DFT results

With WC, we obtain for a C1 Ge1 Si2(11-20) slab (space group P3m1, No. 156) (3.4 Å thin film) a work function of 4.46 eV.
Calculations on an ordered Ge0.5Si0.5O2(001) slab (space group P21/c, No. 14) (4.7 Å thin film) with HSE06@PBE yield an ionization potential of 9.59 eV.
Calculations on an ordered Cd0.25Zn0.75O(11-20) slab (space group P3m1, No. 156) (8.2 Å thin film) with PBEsol yield an electron affinity of 4.94 eV.
Calculations on the (11-20) surface of Ga2PSb (space group R3m) (6.2 Å film) with PBE yield a mean distance to the nearest neighbour of 2.451 Å, a distance between the film's outermost nuclei of 4.957 Å and a shortest distance between two atoms of 2.347 Å.
With r²SCAN, we obtain for the neutral V_Si defect (next to 2 Co, 4 Ni and 2 Si) in Co1 Ni1 Si2 (space group Pmc21, No. 26) (32-atom host supercell) a density of states within about 0.4 eV of the Fermi level of 0.419 states/eV per atom.
With PET-MAD-S 1.6 (machine-learned potential), we obtain for As1 Hg2 I1 (space group R3m, No. 160) (remark: doubtful: it includes the strain energy of another functional's geometry) an energy of formation of -0.16 eV per atom.
With PBEsol, we obtain for an O5 Ta2(010) slab (space group Cmmm, No. 65) (13.1 Å thin film) (remark: doubtful: it includes the strain energy of another functional's geometry) a surface energy of 0.80 J/m².
Calculations on the neutral V_Mg defect in Cd2 Mg1 Se1 Te2 (space group P3m1, No. 156) (pure-element reservoirs, 24-atom supercell) with PBE+D3 (remark: doubtful: it includes the strain energy of another functional's geometry) yield a defect formation energy of 4.10 eV.
Calculations on the neutral V_N defect (next to 1 P) in N3 P1 Ti1 (space group Amm2, No. 38) (30-atom host supercell) with LDA (remark: doubtful) yield a net spin moment of the cell of 0.000 μB and a largest spin moment on one atom of 0.000 μB.
With HSE06@PBE, we obtain for a K4 P2 Zn1(11-20) slab (space group R-3m, No. 166) (8.5 Å thin film) a computed band gap of 0.87 eV.
With PBE, we obtain for a hexagonal close-packed Pt(10-10) slab (7.2 Å thin film) a mean distance to the nearest neighbour of 2.755 Å, a distance between the film's outermost nuclei of 4.803 Å and a shortest distance between two atoms of 2.755 Å.
Calculations on a 2D slab of 1T-PtSSe (1-layer-thick film) with PBE+D3(BJ) (remark: doubtful) yield an electron affinity of 4.79 eV.
With PET-OMAD-S (machine-learned potential), we obtain for an Ir1 Pd1(10-11) slab (space group R-3m, No. 166) (9.4 Å thin film) a surface energy of 2.15 J/m².
Calculations on the (11-20) surface of Y2ScAlN4 (space group R-3m) (6.6 Å film) with PBE yield a mean distance to the nearest neighbour of 2.042 Å, a distance between the film's outermost nuclei of 5.282 Å and a shortest distance between two atoms of 1.837 Å.
Calculations on a neutral P interstitial in NaSnP (space group P63mc) (24-atom cell) with PBE+D3 (remark: doubtful: the moment doesn't fit the electron count, so bands are partly filled on this k-mesh) yield a computed widest gap near the Fermi level of 0.416 eV and a computed gap between filled and empty levels of 0.000 eV. Experiment gives undoped NaSnP (P63mc) a band gap of 0.95 eV (powder, diffuse reflectance).
With PBE, we obtain for the (101) surface plane of tetrataenite (NiFe) (12.3 Å thin film) a mean distance to the nearest neighbour of 2.487 Å, a distance between the film's outermost nuclei of 10.24 Å and a shortest distance between two atoms of 2.476 Å.
Calculations on a rock-salt TiN(110) slab (10.4 Å thin film) with PBEsol yield a mean distance to the nearest neighbour of 2.044 Å, a distance between the film's outermost nuclei of 8.864 Å and a shortest distance between two atoms of 1.976 Å.
With PET-OMat-S (machine-learned potential), we obtain for a neutral P-on-Al antisite (next to 1 As and 3 P) in Al2PAs (space group R3m) (28-atom cell, from the pure elements) a defect formation energy of 2.85 eV.
Calculations on the Sb_Si defect in cubic SiP2 (on 1 of 8 sublattice sites) with LDA yield a substitution energy of 1.69 eV.
Calculations on the B_C defect in C1 Hf1 N2 Ti2 (space group I4/mmm, No. 139) (on 1 of 5 sublattice sites) with PBEsol yield a substitution energy of 1.19 eV.
With PBE, we obtain for the (111) surface of CuNi3 (space group Pm-3m) (8.1 Å film) (remark: doubtful) a net moment of 0.38 μB per atom.
Calculations on the (110) surface of CoGe (space group Pm-3m) (10.2 Å film) with AM05 yield a net moment of 0.22 μB per atom.
Calculations on Au substituting for Pt in half-Heusler TiPtGe (space group F-43m) (1 in 8) with PBE yield a substitution energy of 2.21 eV.
Calculations on ordered AuBr0.25Cl0.75 (space group Imm2, No. 44) with HSE06 yield a computed band gap of 2.38 eV.